First-principles data

[MACE-MPA-0 (machine-learned potential)] CaIn2Se4 (space group I-42m): lowest Γ-point phonon frequency excluding acoustic modes (imaginary reported as negative) = 53.35 1/cm
[GW (G0W0@PBEsol)] 4H-SiC, at 6 GPa: calculated bandgap = 3.1 eV; vs expt.: SiC (4H, P63mc) at ambient pressure: band gap = 3.26 eV (indirect)
[PBE] Ti13Cr8Al9 (space group R3m): V/N = 16 Å^3/atom
[PBE] BaSnF6 (space group R-3): V/N = 16 Å^3/atom
[CHGNet 0.3.0 (machine-learned potential)] Ba₂CuS₃ (space group #174), at 3 GPa: V/N = 32 Å^3/atom
[PBEsol] inverse Heusler Mn₂CoGe (space group #216), +0.5% uniaxial strain along [001] (remark: doubtful): density of electronic states g(E) within roughly 0.2 eV on either side of the Fermi level = 0.836 states/eV per atom, mean carrier speed at the Fermi energy = 1.233 10⁵ m/s, degree of spin polarisation around EF = 96.94 %, maximum local spin moment = 2.652 Bohr magnetons, E_strained − E_unstrained = 0.086 meV/atom, σ (uniaxial, tension positive) = 0.597 GPa
[PET-MAD-S 1.6+D3(BJ) (machine-learned potential)] 2H-WSe₂, -2.25% biaxial strain in the (0001) plane: lowest Γ-point phonon frequency excluding acoustic modes (imaginary reported as negative) = 21.76 1/cm
[HSE06@PBE] Al4N3F3 (space group C2), +1% biaxial strain in the (001) plane: calculated minimum direct band gap = 4.417 eV
[PBE] PbSi (space group #186): structural energy difference relative to the I4̄m2 form = -97.17 meV/atom
[SevenNet-0 (machine-learned potential)] Li₂Ag₄O₃ (space group #164): ΔHf = -0.5 eV per atom
[rVV10] TiNbN₂ (space group #123), +2% uniaxial strain along [100]: V/N = 11 Å^3/atom
[GFN1-xTB (tight binding)] ordered MoS₁.₇₅Se₀.₂₅ (space group #8), +1.6% biaxial strain in the (100) plane (remark: doubtful: it relaxed to a cell whose proportions differ from the given one's by over 8%): E_strained − E_unstrained = 5.180 meV/atom, direction-averaged in-plane stress σip (positive for tension) = 2.775 GPa
[PBE+D3(BJ)] PtTa₂P₃F₃ (space group #8): calculated minimum direct band gap = 0.650 eV
[PBEsol] TiSi₂O₆ (space group #5), -0.5% biaxial strain in the (100) plane: a = 9.414 Å, lattice parameter b = 4.940 Å, cell parameter along the c axis = 5.660 Å, ρ = 2.525 g/cm3, ⟨dNN⟩ = 1.647 Å, minimum first-shell distance around Ti = 1.802 Å
[PET-OMAD-S (machine-learned potential)] ZrN (space group #194), -1.5% biaxial strain in the (0001) plane: lowest Γ-point phonon frequency excluding acoustic modes (imaginary reported as negative) = 181.0 1/cm
[r2SCAN] simple cubic Sb: V/N = 29 Å^3/atom; vs expt.: volume = 31.55 Å³/atom (diffraction)
[WC] L10 CoPd: density of electronic states g(E) within roughly 0.2 eV on either side of the Fermi level = 1.214 states/eV per atom, degree of spin polarisation around EF = -76.30 %, maximum local spin moment = 1.906 Bohr magnetons; vs expt.: CoPd (alloy, Fm-3m): ordered moment = 2 μB (for Co, neutron diffuse scattering)
[LDA] La₂ScIn₉ (space group #164): density of electronic states g(E) within roughly 0.4 eV on either side of the Fermi level = 0.485 states/eV per atom
[PBEsol] MgHg₂O₃ (space group #36): ΔHf = -1.1 eV per atom
[PBE0] ordered Sn₀.₅Ge₀.₅Te (space group #166), +1.2% biaxial strain in the (0001) plane: calculated bandgap = 1.0 eV
[r2SCAN] ordered Hg₀.₁₂₅Zn₀.₈₇₅Te (space group #6), +3% biaxial strain in the (010) plane (remark: doubtful): E_strained − E_unstrained = 14.57 meV/atom
[PBE] VFeCoGe (space group #216): ΔHf = -0.2 eV per atom
[MEAM (force field)] SiC7 (space group P-43m), +2.4% biaxial strain in the (001) plane, other dimensions held (remark: without LO-TO splitting): highest Γ-point phonon frequency = 1057 1/cm
[PBEsol] ordered Sc₀.₇₅In₀.₂₅N (space group #65), +2.4% biaxial strain in the (001) plane: directionally averaged hole effective mass (harmonic mean) = 0.349 m₀, E_strained − E_unstrained = 17.72 meV/atom, direction-averaged in-plane stress σip (positive for tension) = 9.943 GPa
[PBE] ordered Ge₁.₅Si₁.₅N₄ (space group #6), +2% uniaxial strain along [001] (remark: doubtful): directionally averaged hole effective mass (harmonic mean) = 1.562 m₀
[PBE] Al2TaNbO8 (space group I-4): ΔHf = -2.8 eV per atom
[PBE] Ag₉InSn₂ (space group #187), +1.2% biaxial strain in the (11-20) plane: a = 3.113 Å, cell parameter along the c axis = 29.16 Å, ρ = 9.108 g/cm3, ⟨dNN⟩ = 2.948 Å, minimum first-shell distance around Ag = 2.913 Å, first-shell Ag bond distance (max.) = 3.153 Å
[RPBE] CaMg₂N₂ (space group #164) (remark: without LO-TO splitting): highest Γ-point phonon frequency = 468 1/cm
[PBE] PtPdF₈ (space group #5), -0.5% uniaxial strain along [100]: a = 9.442 Å, lattice parameter b = 6.050 Å, cell parameter along the c axis = 6.706 Å, ρ = 5.521 g/cm3, ⟨dNN⟩ = 1.928 Å, minimum first-shell distance around Pt = 1.892 Å
[LDA] CuPt (space group #187): mean carrier speed at the Fermi energy = 7.303 10⁵ m/s
[rev-vdW-DF2] Ge8SSe4Te3 (space group Pm), +3% uniaxial strain along [010]: a = 8.405 Å, lattice parameter b = 4.149 Å, cell parameter along the c axis = 11.57 Å, ρ = 5.399 g/cm3, ⟨dNN⟩ = 2.612 Å, minimum first-shell distance around Ge = 2.409 Å
[PET-OMat-S (machine-learned potential)] ordered AlSb₀.₅As₀.₅ (space group #156), on the lattice of Ga2SbAs (remark: without LO-TO splitting): highest Γ-point phonon frequency = 340 1/cm